Computed values

Crystal; Space group; System; Functional; Remark; Result; measured
ReSeTe; -; sheet; PET-OMat-S (machine-learned potential); -; lowest zone-centre optic mode frequency (negative when imaginary) 133.2 cm-1; -
h-BN-type MgO; -; -; PW91; -; E − E_rocksalt 69.04 meV/atom; -
zinc-blende InP; -; -; DFT (PBE); -; "unit cell dimension a 5.947 Å; calculated density 4.604 g/cm^3; mean nearest-neighbour distance 2.575 Å; shortest In nearest-neighbour distance 2.575 Å; longest In–neighbour distance in the first coordination sphere 2.575 Å"; a = 5.869 Å (sphalerite, 291.15 K), density = 4.81 g/cm³
SrCaHf2O6; P4/mmm; -; DFT (PBEsol); doubtful; orientationally averaged effective hole mass (harmonic average) 1.225 m₀; -
Ti3Nb3Al2C4; P-3m1; biaxial ε∥ = +2%, (0001) plane; DFT (PBE); -; DOS near EF (about ±0.4 eV) 0.320 states/eV per atom; -
CuPt-ordered Ga2PAs; R3m; [0001] axis strained uniaxially by +3%; DFT (PBE); -; calculated Eg 0.46 eV; unstrained Ga2PAs (alloy, F-43m): band gap = 2.0 eV (300 K)
GeScInTe4; I-4m2; -; DFT (PBEsol); -; "calculated density 6.094 g/cm^3; mean nearest-neighbour distance 2.904 Å; unit cell dimension a 5.839 Å; cell length c 11.87 Å; mean distance d_avg of the 6 nearest atoms from the Sc site 2.919 Å"; -
w-BAs; -; -; HSE06 hybrid DFT; -; calculated smallest valence-to-conduction band gap at the same k-point 3.043 eV; BAs (F-43m): smallest direct gap = 4.12 eV (298 K, ellipsometry)
InSe; -; freestanding sheet; DFT (PBE); -; average in-plane Young's modulus of the sheet 23.76 N/m; -
InGaAs2; P3m1; biaxial ε∥ = +0.75%, (11-20) plane; mBJ; -; calculated Eg 0.47 eV; Ga0.5In0.5As (alloy): band gap = 0.8 eV (polycrystal, 100 K, direct, n = 5e16 to 2.5e18 cm-3, photoconductivity)
ScAl3O6; Pm; -; MACE-MPA-0 (machine-learned potential); -; V/N 10.7 Å³ per atom; -
C49-TiSi2; -; -; DFT (PBE); -; DOS near EF (about ±0.2 eV) 0.272 states/eV per atom; -
hexagonal BN; -; [11-20] axis strained uniaxially by +1.6%; rev-vdW-DF2; -; calculated smallest valence-to-conduction band gap at the same k-point 3.465 eV; BN (hexagonal (layered), P63/mmc): smallest direct gap = 6.42 eV (film, 300 K, photocurrent excitation spectroscopy)
InAl2N3; Cmc21; biaxial ε∥ = -2%, (001) plane; r2SCAN meta-GGA; -; "unit cell dimension a 9.565 Å; unit-cell parameter b 5.499 Å; cell length c 5.260 Å; calculated density 5.061 g/cm^3; mean nearest-neighbour distance 1.911 Å; shortest N nearest-neighbour distance 1.864 Å"; -
InAl3O6; Cm; -; DFT (PBEsol); -; V/N 10.6 Å³ per atom; -
Zr; Ibam; -; SCAN; -; DOS near EF (about ±0.2 eV) 1.029 states/eV per atom; -
GeSi7C8; R3m; -; DFT (PBE); -; calculated smallest valence-to-conduction band gap at the same k-point 2.996 eV; -
α-NaVO3; -; biaxial ε∥ = -0.5%, (100) plane; DFT (PBEsol); -; "longest O–neighbour distance in the first coordination sphere 1.800 Å; relative change in the (100) interplanar spacing 0.455 %"; -
YGaAl6N8; C2/m; -; MACE-MPA-0 (machine-learned potential); without LO-TO splitting; highest phonon wavenumber at q = 0 (without LO–TO splitting) 805 cm-1; -
W3Ta2; Fmmm; -; DFT (PBE); -; DOS near EF (about ±0.2 eV) 0.593 states/eV per atom; -
InGaP2; P3m1; [1-100] axis strained uniaxially by -3%; PET-MAD-S 1.6 (machine-learned potential); -; V/N 22.6 Å³ per atom; -
YAlO3; R-3c; -; DFT (PBE); -; V/N 10.4 Å³ per atom; YAlO3 (P63/mmc): volume = 12.34 Å³/atom (diffraction)
Sr2MgWO6; I4/m; -; r2SCAN meta-GGA; -; electron effective mass 1.22 m₀; -
zinc-blende GaSb; F-43m; biaxial ε∥ = +2.4%, (110) plane; PBE+D4; -; V/N 30.0 Å³ per atom; -
LiCdPtSn; F-43m; -; DFT (PBEsol); -; V/N 17.2 Å³ per atom; -
In3AlN4; Pm; biaxial ε∥ = +1.5%, (001) plane; GFN1-xTB (tight binding); -; "strain energy 3.003 meV/atom; ⟨σ∥⟩ (tension positive) 1.982 GPa"; -
NaNiSiO4; P212121; -; PBE+U; -; maximum local spin moment 2.150 μB; -
BaIn2SiGe; I4mm; -; SevenNet-0 (machine-learned potential); -; lowest zone-centre optic mode frequency (negative when imaginary) 43.22 cm-1; -
ScMoN3; P4mm; -; SCAN; doubtful; DOS near EF (about ±0.2 eV) 0.034 states/eV per atom; -
Mn2CoAgSb2; R3m; [11-20] axis strained uniaxially by -1%; DFT (PBE); -; V/N 19.1 Å³ per atom; -
Zn6SSe3Te2; P3m1; -; DFT (PBE); -; calculated smallest valence-to-conduction band gap at the same k-point 0.327 eV; -
GaAl7As8; P-4m2; biaxial ε∥ = +2%, (001) plane; DFT (PBEsol); without LO-TO splitting; highest phonon wavenumber at q = 0 (without LO–TO splitting) 372 cm-1; -